DFT results

When C4MgSi4 (P-3m1) is calculated with r²SCAN+rVV10, the volume per atom is 10.8 Å^3/atom. When Pr2BC2 (C2/m) is calculated with DFT-r2SCAN, the volume per atom is 16.6 Å^3/atom. We ran DFT-r2SCAN on lanthanum vanadate (P21/c) and found that its volume per atom is 13.9 Å^3/atom. Experiment gives LaVO4 (P21/c) a volume of 13.90 Å³/atom (293 K, diffraction). We ran DFT-r2SCAN on As8Ba3Ce3KPa (R-3m) and found that its volume per atom is 30.8 Å^3/atom. We ran DFT-HSE06 on AgSc2Te4Tl (Cmcm) and found that its volume per atom is 29.5 Å^3/atom. When HoNiZnSi2 (P4/nmm) is calculated with DFT-r2SCAN, the volume per atom is 15.5 Å^3/atom. We ran DFT-HSE06 on KMo2O4 (P1) and found that its volume per atom is 13.4 Å^3/atom. When La6O26Sr21 (P1) is calculated with DFT-r2SCAN, the volume per atom is 17.6 Å^3/atom. When C12Mo4Re3W5 (P4/mmm) is calculated with DFT-r2SCAN, the volume per atom is 12.1 Å^3/atom. When Li2MgGa4 (P63/mmc) is calculated with DFT-r2SCAN, the volume per atom is 16.3 Å^3/atom. When AgLiLu2Mg8S12 (Pm) is calculated with DFT-r2SCAN, the volume per atom is 19.1 Å^3/atom. When AgP2 (C2/c) is calculated with DFT-r2SCAN, the volume per atom is 19.9 Å^3/atom. Measurements on AgP2 (P21/c) find a volume of 18.76 Å³/atom (diffraction). When AlB4Li (P6/mmm) is calculated with DFT-r2SCAN, the volume per atom is 8.6 Å^3/atom. When Y9Sn4Se10 (C2/m) is calculated with DFT-r2SCAN, the volume per atom is 26.2 Å^3/atom. We ran DFT-r2SCAN on B2CrNdO6 (R-3) and found that its volume per atom is 10.8 Å^3/atom. When Be2GeN4Zr (I-42m) is calculated with DFT-r2SCAN, the volume per atom is 10.2 Å^3/atom. When NdMn2Ge2 (I4/mmm) is calculated with DFT-r2SCAN, the volume per atom is 19.0 Å^3/atom. We ran DFT-r2SCAN on ScHS (P213) and found that its volume per atom is 14.5 Å^3/atom. When spinel magnesium indium oxide (Fd-3m) is calculated with DFT-r2SCAN, the volume per atom is 12.8 Å^3/atom. When Na2PdSe2 (Cmc21) is calculated with vdW-DF-cx, the volume per atom is 22.5 Å^3/atom. We ran DFT-r2SCAN on cubic lithium sulphide and found that its volume per atom is 15.3 Å^3/atom. As measured, it has a volume of 15.62 Å³/atom (diffraction). We ran DFT-r2SCAN on CrN5OP2Si (Cm) and found that its volume per atom is 8.9 Å^3/atom. When LiLuO2 (P3m1) is calculated with DFT-r2SCAN, the volume per atom is 12.4 Å^3/atom. We ran DFT-r2SCAN on BaGe3Ru (I4mm) and found that its volume per atom is 21.4 Å^3/atom. When NTi3 (P6322) is calculated with DFT-r2SCAN, the volume per atom is 13.8 Å^3/atom. We ran r²SCAN+U on CaO5V2 (Pmmn) and found that its volume per atom is 12.5 Å^3/atom. When I5NbTl2 (P4/mmm) is calculated with r²SCAN+rVV10, the volume per atom is 42.5 Å^3/atom. We ran DFT-r2SCAN on BAsO3 (Pna21) and found that its volume per atom is 15.9 Å^3/atom. When Ga2MgTe4 (I-4) is calculated with r²SCAN+rVV10, the volume per atom is 31.9 Å^3/atom. We ran DFT-r2SCAN on aluminium sulfide (I41/amd) and found that its volume per atom is 18.6 Å^3/atom. We ran r²SCAN+rVV10 on B4F4H16P4 (P1) and found that its volume per atom is 10.6 Å^3/atom. When LaO6TaTi (P312) is calculated with DFT-r2SCAN, the volume per atom is 13.5 Å^3/atom.